Simulation summary

With BLYP, we obtain for TaNi3 (P21/m) a volume of 12.9 Å³ per atom. Measurements on TaNi3 (Pmmn) find a volume of 12.22 Å³/atom (diffraction).

Calculations on B2 PdAl with LDA yield a volume of 13.7 Å³ per atom.

Calculations on O3-LiVO$_2$ with PBEsol yield a volume of 8.4 Å³ per atom.

Calculations on β-Bi$_2$Mo$_2$O$_9$ with PBE0 yield a volume of 15.1 Å³ per atom. Experimentally, it has a volume of 14.81 Å³/atom (diffraction).

With PBE+D3, we obtain for portlandite (slaked lime) a volume of 10.6 Å³ per atom. In the lab, Ca(OH)2 (P-3m1) shows a volume of 10.96 Å³/atom (diffraction).

Calculations on GdIr2 (Fd-3m) with optB88-vdW yield a volume of 18.4 Å³ per atom. Measurements on GdIr2 (Fd-3m) find a volume of 17.93 Å³/atom (diffraction).

Calculations on aluminum (Fm-3m) with vdW-DF2 yield a volume of 17.1 Å³ per atom. In experiments on it, the volume is 16.41 Å³/atom (diffraction).

Calculations on Mg3Sb2 (P-3m1) with B3LYP yield a volume of 27.0 Å³ per atom. Experiment gives Mg3Sb2 (P-3m1) a volume of 26.18 Å³/atom (diffraction).